DFT results

As measured, IrBi2 (P21/c) has a band gap of 0 eV (monoclinic, a metal, no gap). We ran LDA on IrBi2 (space group P21/c, monoclinic) and found that its calculated bandgap is 0.00 eV. As measured, unstrained Ga2O3 (α, corundum, R-3c) has a band gap of 5.1 eV. When α-gallium oxide (biaxial ε∥ = +1%, (0001) plane) is calculated with HSE06@PBE, the calculated bandgap is 4.21 eV. We ran PET-MAD-S 1.6 (machine-learned potential) on Ni3In2S2 (space group R-3m, rhombohedral) (+3% [0001] uniaxial strain) and found that its ΔE vs. the undeformed cell is 5.204 meV per atom and its uniaxial stress (tension positive) is 3.340 GPa. We ran MACE-MPA-0 (machine-learned potential) on PbZn4Se5 (space group I4/mmm, tetragonal) (at 3 GPa) and found that its volume per atom is 20.8 A^3/atom. When ordered Sc0.6In0.4N (space group R-3m, rhombohedral) is calculated with GGA-PBE, the Hill shear modulus is 108.5 GPa, the Young's modulus (Voigt–Reuss–Hill average) is 271.8 GPa, the elastic stiffness coefficient c11 is 367.1 GPa, the elastic stiffness coefficient c12 is 103.8 GPa and the elastic stiffness coefficient c13 is 88.64 GPa. When W3MoGeSi7 (space group Cm) is calculated with SevenNet-l3i5 (machine-learned potential), the bulk modulus B is 213 GPa. In experiments on TiB2 (P6/mmm), the volume is 8.59 Å³/atom (diffraction). When hexagonal titanium diboride is calculated with PET-OMAD-S (machine-learned potential), the volume per atom is 8.4 A^3/atom. Experiment gives GaAlO3 (alloy, R-3c) a band gap of 6.45 eV (film, XPS energy-loss onset). We ran PBE0@PBE on GaAlO3 (space group Cm, monoclinic) (at 1.5 GPa) and found that its calculated bandgap is 5.87 eV.